DFT results

Formula & Space group & Case & Theory & Remark & Result & lab value \\
\hline
Mn3IrSi & P213, no. 198 & - & HSE06 & - & total magnetic moment per atom 2.39 μB/atom & - \\
gallium fluoride & - & (10-10) thin film, roughly 7 angstroms thick & TPSS & - & ionisation energy 9.77 eV & - \\
Cs2KCrBr6(110) surface & Fm-3m, no. 225 & 11.8 Å thin film & PBEsol & - & largest single-site spin moment (m_max) 2.849 μB & - \\
ScTiNi5Pd & P4/mmm, no. 123 & - & PBEsol & - & cell volume per atom 12.3 A^3/atom & - \\
anticotunnite magnesium silicide & - & Al_{Si} center, 1-in-16 replacement & HSE06 & - & ΔE_sub 0.99 eV & - \\
Zr2Ir3PtSi4 & P-4m2 & neutral Ir-on-Zr antisite, 40-atom cell, from the pure elements & HSE06 & doubtful: it includes the strain energy of another functional's geometry & ΔEf 3.97 eV & - \\
Pd2Sn3(0001) surface & P63/mmc, no. 194 & 19.5 Å thin film & r²SCAN & - & density of electronic states g(E) within roughly 0.2 eV on either side of the Fermi level 0.420 states/eV per atom & - \\
WPt4Cu3 & C2/m, no. 12 & - & r²SCAN & - & cell length a 5.532 Å; unit cell dimension b 5.532 Å; unit cell dimension c 7.833 Å & - \\
zinc telluride & C222, no. 21 & - & HSE12 & - & computed band gap 1.60 eV & ZnTe (F-43m): band gap = 2.39 eV (2 K) \\
Ba2MgPd4In3 & P-4m2, no. 115 & neutral Mg_{Pd} center (site 1 of 3), 30 atoms per supercell, pure elements as reference & PBEsol & - & ΔEf 0.99 eV & - \\
YZrBi & I4/mmm, no. 139 & Pb_{Bi} center, 1-in-10 replacement & r2SCAN+rVV10 & - & ΔE_sub 0.51 eV & - \\
LaPdGa2Si & Imm2 & (100) surface, 4.2 Å film & r²SCAN & - & surface energy σ 1.22 J/m2 & - \\